DFT results

Task: estimate the band alignment in G0W0 (on r2SCAN's bands) result for the (10-10) surface of RbClO4 in P-3m1, No. 164 (remark: about 1.0 eV less on a face of like energy; the crystal distorts in a learned potential).
Answer: IP (G0W0, most stable surface) 10.30 eV and one-shot GW electron affinity at the most stable facet 0.23 eV

Task: estimate the DFT (r2SCAN) result for HfGaSn in P4/nmm, No. 129.
Answer: mass density 9.63 g/cm^3, cohesive energy per atom 4.29 eV/atom and DOS at the Fermi level 0.391 per eV per atom

Q: What does r2SCAN+rVV10 give for PrC12Br2 in Pmm2, No. 25?
A: The formation energy from the elements is -0.37 eV/atom.

Q: What does DFT (r2SCAN) give for Ba8Bi3AsSe2 in P21/m?
A: The magnetization M is 0.00 μ_B/atom.

Q: What does DFT (r2SCAN) give for CoNi3Si4 in Pm, No. 6?
A: The mass density is 6.11 g/cm^3, the formation energy with respect to competing phases is 8 meV/atom, the cohesive energy per atom is 5.14 eV/atom and the DOS at the Fermi level is 0.25 per eV per atom.

Q: What does DFT (r2SCAN) give for Hf3AlN in Cmcm, No. 63?
A: The elongation of the equilibrium crystal habit is 1.02, the ECS flatness is 1.04, the relative area of the most exposed facet family in the Wulff construction is 34 %, the area-averaged γ of the equilibrium crystal shape (ECS) is 2.14 J/m^2, the formation energy at a particle size of 5 nm is -0.770 eV/atom and the sphericity of the equilibrium crystal shape is 0.95.

Q: What does r2SCAN+D4 give for LiC32O4N2H33 in P1, No. 1?
A: The mass density is 1.41 g/cm^3 and the formation energy with respect to competing phases is 191 meV/atom.

Q: What does DFT (r2SCAN) give for the (001) surface of W3ReGa in P4/nmm, No. 129 (remark: on (001), next to Ga)?
A: The energy barrier for dissociating gaseous H2O on the surface (r²SCAN) is 0.09 eV, the activation barrier Ea for H2O(ads) dissociation calculated with the r2SCAN functional is 0.51 eV, the H2O dissociation TS energy (r2SCAN) is 0.09 eV and the r2SCAN dissociative adsorption energy of H2O (adjacent fragments) is -1.04 eV.

Q: What does r2SCAN+rVV10 give for K2Zn(N3)N in Pbam, No. 55?
A: The elastic shear modulus is 10 GPa and the Young's modulus of elasticity is 27 GPa.

Task: estimate the r2SCAN+rVV10 result for the (3-2-12) surface of KBa6CaBi3Te3 in R3, No. 146.
Answer: surface energy per unit area 0.58 J/m^2

Q: What does r2SCAN+rVV10 give for Pt3Se2S4 in P3m1, No. 156?
A: The atomic volume is 19.5 Å^3/atom.

Q: What does DFT (r2SCAN) give for GdTaO4 in P2/c, No. 13?
A: The highest magnetic moment on any atom is 6.87 μ_B, the μ0M is 0.00 T and the magnetic energy difference ΔE = E_other − EFM (lowest-energy other order) is -1 meV per magnetic atom.
As measured, GdTaO4 (C2/c) has a saturation moment per atom of 1.147 μB (powder, saturating magnetisation at 2 K and 9 T).

Task: estimate the r2SCAN+rVV10 result for LiGeSi3As4 in Cm, No. 8.
Answer: magnetization M 0.00 μ_B/atom

Q: What does RPBE give for the (11-20) surface of TiMnNi4Cu3Al5 in R3m, No. 160?
A: The ΔE_N (RPBE) is -0.94 eV.

Task: estimate the hybrid DFT (HSE06) result for trirutile Ta2VO6.
Answer: highest magnetic moment on any atom 2.18 μ_B, μ0M 0.00 T and magnetic energy difference ΔE = E_other − EFM (lowest-energy other order) -7 meV per magnetic atom

Q: What does DFT (r2SCAN) give for the (0001) surface of HgTiS2 in R-3m, No. 166 (alternative slab cut) (remark: perhaps lowered by a distortion)?
A: The surface energy per unit area is 0.18 J/m^2.

Q: What does DFT (r2SCAN) give for the (110) surface of TiSi in P2_13, No. 198?
A: The work function Φ is 4.51 eV.

Q: What does DFT (r2SCAN) give for Hf8Cd2Al2N5 in R3m?
A: The B0 is 161 GPa.

Q: What does r2SCAN+rVV10 give for the (0001) surface of CsScO2 in P6_3/mmc, No. 194?
A: The semilocal IP is 1.72 eV and the electron affinity Eea calculated with a semilocal XC functional is -1.19 eV.

Task: estimate the hybrid DFT (HSE06) result for Y2MgAs2Te in P4/nmm.
Answer: calculated bandgap energy 0.00 eV

Q: What does r2SCANh give for NaBa24N8F23 in Cm?
A: The calculated band gap with SOC is 0.73 eV, the mass density is 4.94 g/cm^3 and the formation energy with respect to competing phases is 66 meV/atom.

Q: What does hybrid DFT (HSE06) give for K3CuSnSi3 in Pmn2_1, No. 31?
A: The calculated bandgap energy is 1.48 eV.

Q: What does DFT (r2SCAN) give for Ta7B2C6 in P-3m1, No. 164?
A: The formation energy from the elements is -0.69 eV/atom.

Q: What does DFT (r2SCAN) give for ordered Ba0.5Sr2.5VO8As in P-1, No. 2 (remark: without LO-TO splitting)?
A: The highest-frequency Γ mode without LO–TO splitting is 895 cm⁻¹.